Ag₂PtMn [P4/mmm], P = 2.5 GPa by CHGNet 0.3.0 (machine-learned potential) -> mean atomic volume 16.0 Å3/atom
AlCsTe₂ [Immm], P = 2 GPa by hybrid DFT (HSE06) -> mean atomic volume 37.3 Å3/atom
TiCa₂O₄ [P4₁22] by DFT (PBEsol) (remark: doubtful) -> harmonic mean of the directional hole effective masses 2.002 m₀
ZrPbAl₂O₆ [R3], R3 ordered phase, 50% dissimilar pairs by DFT (r2SCAN) -> density ρ 6.556 g/cm3, mean nearest-neighbour (NN) spacing 1.988 angstrom, lattice parameter along the a axis 5.268 angstrom, lattice parameter c 28.35 angstrom
PtCu3Al3 [R3m] by PET-MAD-S 1.6 (machine-learned potential) -> elastic constant C44 61.00 GPa, Poisson's ratio (Voigt–Reuss–Hill average) 0.308, isotropic aggregate V_P 4.909 km/s, shear sound speed (polycrystalline) 2.584 km/s, Debye temperature derived from elastic moduli 358.2 K
Rb₃SbBr₆ [Fm3̄m], P = 1.5 GPa by SevenNet-l3i5 (machine-learned potential) -> mean atomic volume 40.6 Å3/atom
PbInZn₄Si₂As₈ [Amm2], -1% axial strain in the [010] direction by DFT (r2SCAN) -> theoretical energy band gap 0.00 eV
Ba2Ca4Si3GeO14 [Pm] by DFT (r2SCAN) -> mean atomic volume 15.8 Å3/atom
Cr₂InGaO₈ [P3̄m1] by DFT (PBEsol) -> theoretical energy band gap 1.57 eV
fluorite-type Sn₂Pt, under biaxial strain of +1.5% in the (111) plane by hybrid DFT (HSE06) -> near-Fermi-level density of states (DOS, window half-width ≈ 0.2 eV) 0.282 states/eV per atom, average v_F 10.34 10⁵ m/s, strain-induced change in total energy 4.765 meV/atom, mean biaxial stress (tension positive) 2.252 GPa
Co₂SrB₂ [Fddd] by PET-OMat-S (machine-learned potential) -> lowest zone-center optical phonon frequency (negative if imaginary) 116.4 cm-1
Cu₃Ta [Fm3̄m] by EAM (force field) -> lowest zone-center optical phonon frequency (negative if imaginary) 159.4 cm-1
Zr4Se2TeS5 [Cm] by r2SCAN+rVV10 -> formation energy from the elements -1.69 eV atom⁻¹
NiCoAs [P6̄2m] by DFT (PBEsol) -> mean atomic volume 11.7 Å3/atom
Cs₂HAuCl₆ [I4/mmm] by DFT (r2SCAN) (remark: doubtful) -> harmonic mean of the directional hole effective masses 2.126 m₀
carbon dioxide-III [Cmce], P = 2 GPa by BEEF-vdW -> harmonic mean of the directional hole effective masses 2.971 m₀
Si2Ge3 [R3m], at 6 GPa by TM -> theoretical lowest direct bandgap 1.060 eV
Zr4TaN4 [I4/m] by DFT (r2SCAN) -> optical reflectivity at a wavelength of 589 nm 60.36 %, n at 589 nm 2.756, 589 nm extinction coefficient 3.702, n at 193 nm 2.217, 193 nm extinction coefficient 1.488
Cu₂Sc₂Ba₃O₅S₂ [I4/mmm], under biaxial strain of +1% in the (110) plane by DFT (r2SCAN) -> lattice parameter along the a axis 4.154 angstrom, lattice parameter c 27.47 angstrom, density ρ 5.418 g/cm3, mean nearest-neighbour (NN) spacing 2.318 angstrom, d_min(Ba–first shell) 2.700 angstrom, maximum distance from Ba to its first-shell neighbors 3.088 angstrom; vs experiment: unstrained Cu2Sc2Ba3O5S2 (I4/mmm): a = 4.145, c = 27.124 Å (synchrotron powder XRD)
Y2Pt3PdGa2 [P3m1] by DFT (r2SCAN) -> near-Fermi-level density of states (DOS, window half-width ≈ 0.2 eV) 0.489 states/eV per atom
Sc₅PAs₄ [Immm] by hybrid DFT (HSE06) -> theoretical energy band gap 0.00 eV
Sc3Rh2Pt [P4/mmm] by PET-OMAD-S (machine-learned potential) -> mean atomic volume 16.5 Å3/atom
Ti₂CaBaO₆ [Amm2] by vdW-DF-C09 -> theoretical energy band gap 2.05 eV
C5FeO5 [C2/c], at 4 GPa by HSE06+D3 -> theoretical energy band gap 4.71 eV
PdSi2 [I4/mmm] by PBEsol+DMFT -> max. long-lived d moment (PM state) 0.006 μ_B, maximum equal-time d-shell moment 0.771 μ_B, quasi-particle mass in units of the bare band mass 1.010
In2GaN3 [Immm] by MS-PBEl -> theoretical energy band gap 0.35 eV
ZnNiC₄N₄ [P4₂/mcm], P = 6 GPa by PBEsol+DMFT -> max. long-lived d moment (PM state) 0.000 μ_B, maximum equal-time d-shell moment 0.915 μ_B
AlIn₅YN₇ [R3m], under biaxial strain of +1% in the (0001) plane by DFT (r2SCAN) -> theoretical energy band gap 1.07 eV
AgLaSrSe₃ [C2/m], under biaxial strain of +1.5% in the (010) plane by hybrid DFT (HSE06) -> maximum distance from Ag to its first-shell neighbors 2.792 angstrom, ε_⊥ (normal to the (010) plane) -0.915 %
Bi₂Si₃O₉ [P6₃/m], under biaxial strain of +1.5% in the (101̄0) plane by mBJ -> theoretical energy band gap 5.09 eV
FeB-type zirconium monogermanide, P = 8 GPa by SCAN -> mean atomic volume 17.7 Å3/atom
CsBaBi [P4/nmm], at 3 GPa by hybrid DFT (HSE06) -> theoretical energy band gap 1.42 eV